Computed values

tetragonal indium gallium phosphide InGa2P3(100) surface (I-4m2), 3.9 Å thick by HSE06@PBE => calculated smallest valence-to-conduction band gap at the same k-point 2.350 eV
BiSbSeTe2, nanosheet by GGA-PBEsol (remark: doubtful) => CBM depth below vacuum 4.8 eV
wurtzite CdO(11-20) surface, 7.3 Å thick by HSEsol => CBM depth below vacuum 5.0 eV
Mn3Pt (P63/mmc) by r²SCAN => volume per atom 12 Å^3/atom; vs experimental value: Mn3Pt (Pm-3m): volume 14.08 Å³/atom (diffraction)
monoclinic tantalum niobium carbide TaNbC2(100) surface (C2/m), 6.3 Å thick by GGA-PBE => average nearest-neighbor distance 2.134 Å, extent of the slab's atomic coordinates along the surface normal 4.754 Å, minimum nearest-neighbour distance 2.084 Å
rutile HfO2 (P42/mnm), (001) surface, 9.6 Å film by GGA-PBE (remark: doubtful: it includes the strain energy of another functional's geometry) => E_surf 1.9 J m⁻²
orthorhombic silver sulfide Ag2S (Cmcm), nitrogen replacing sulfur (N_{S}), (001)-oriented, in-plane biaxial strain of -2.4%, 1 of 8 sites doped by GGA-PBEsol => unit-cell edge length a 4.540 Å, lattice constant b 6.779 Å, c-axis lattice parameter 7.379 Å, mean distance between the dopant and its 5 nearest neighbours 2.130 Å, ΔV_atom/V_atom -1.618 %
Cs₂PtCl₃F₃ (Fmm2), neutral antisite Cl on the Pt sublattice, calculated in a cell of 36 atoms by PBE0 => cell spin magnetic moment 1 Bohr magnetons
monoclinic GeMgO4Sn2 (Pm) by r²SCAN => CBM effective mass 0.40 m0
LiCuS (P42/mmc) by PBE+D3 => CBM effective mass 0.13 m0
hexagonal intermetallic SrAu2(11-20) surface (P6/mmm), 9.6 Å thick by r2SCAN+rVV10 (remark: doubtful: it includes the strain energy of another functional's geometry) => E_surf 1.0 J m⁻²
Tl2TiF6 (P-3m1) by PBEsol+U => volume per atom 16 Å^3/atom
rock-salt OZn(110) surface, 9.2 Å thick by BLYP+D3 => E_surf 2.0 J m⁻²
cubic CdSe(110) surface (F-43m), 17.2 Å thick by BLYP+D3(BJ) => CBM depth below vacuum 4.4 eV; vs experimental value: CdSe (hexagonal, P63mc): electron affinity 4.95 eV
rhombohedral gallium aluminum phosphide GaAlP2 (R3m) by GGA-PBE => second-order elastic constant C44 43.45 GPa
WTiO4 (Imm2), Sc substituting for Ti, 1 in 4 by GGA-PBEsol => unit-cell edge length a 3.984 Å, lattice constant b 6.480 Å, c-axis lattice parameter 7.848 Å, mean distance between the dopant and its 5 nearest neighbours 2.064 Å, ΔV_atom/V_atom 5.622 %
CdInAlO4 (Imma), Ga substituting for Cd, 1 in 4 by vdW-DF2 (remark: doubtful: it includes the strain energy of another functional's geometry) => substitution energy E_sub 0.3 eV
monoclinic indium gallium aluminum phosphide In3Ga2AlP6 (C2) by GGA-PBEsol => unit-cell edge length a 12.70 Å, lattice constant b 5.648 Å, c-axis lattice parameter 8.015 Å, ρ 4.252 g/cc, average nearest-neighbor distance 2.417 Å, conventional-cell β 108.8 °
hexagonal MoSSe (P-6m2) by PBE0 => calculated maximum gap around the Fermi energy 1.688 eV, calculated E_gap (HOMO-LUMO) 1.688 eV; vs experimental value: MoSSe (P3m1): band gap 1.96 eV (film, 1 layer, 13 K, scanning tunnelling spectroscopy)
FH3Tl4, nanosheet by revPBE => calculated electronic band gap 1.3 eV
orthorhombic intermetallic K2AgBi (Cmcm), germanium replacing bismuth (Ge_{Bi}), 25% Ge doping by GGA-PBE => unit-cell edge length a 10.61 Å, lattice constant b 8.419 Å, c-axis lattice parameter 6.459 Å, mean distance between the dopant and its 2 nearest neighbours 2.583 Å, ΔV_atom/V_atom -2.651 %
2H-MoTe2 (P63/mmc), neutral molybdenum-on-tellurium antisite (Mo_{Te}), (0001) biaxial strain ε = -2%, 24-atom cell, Te-rich limit by PET-OMat-S (machine-learned potential) (remark: doubtful: it includes the strain energy of another functional's geometry) => formation energy 4.7 eV
tetragonal AlBP2 (P-4m2), silicon replacing phosphorus (Si_{P}), 1/16 substitution by mBJ (remark: doubtful) => cell spin magnetic moment 1 Bohr magnetons
InAlPAs (R3m), Ge substituting for P, under +3% of biaxial strain in the (0001) plane (on the ordered crystal's own axes), 1 in 7 by r²SCAN => calculated maximum gap around the Fermi energy 1.258 eV, calculated E_gap (HOMO-LUMO) 0.000 eV
monoclinic Ge2MgO6Zn (Cm) by SevenNet-0 (machine-learned potential) => K0 111 GPa
tetragonal scandium aluminum nitride ScAlN2(001) surface (I41/amd), 8.4 Å thick by GGA-PBEsol => calculated smallest valence-to-conduction band gap at the same k-point 1.250 eV
orthorhombic SiSn(001) surface (Pmma), H-terminated 12.2 Å slab by GGA-PBE => CBM depth below vacuum 4.2 eV
ZnCd2S3 (Cmc21) by LDA => volume per atom 22 Å^3/atom
monoclinic Cd2SSe (Cm) by PBE+D3(BJ) (remark: doubtful: it includes the strain energy of another functional's geometry) => formation energy from the elements -0.6 eV atom⁻¹
double perovskite Ba2MgO6W, neutral magnesium self-interstitial (Mg_{i}), 30 atoms per supercell by r²SCAN => calculated E_gap (HOMO-LUMO) 0.000 eV
monoclinic intermetallic Mg4Ni3(110) surface (C2/m), 11.4 Å thick by r²SCAN => E_surf 1.2 J m⁻²
hafnium tin molybdenum sulfide HfSnMoS6, nanosheet by PET-OMAD-S (machine-learned potential) (remark: doubtful: the cell and its end members may not have kept one structure) => mixing energy relative to isostructural HfSn2S6 and HfMo2S6 sheets 61.99 meV per atom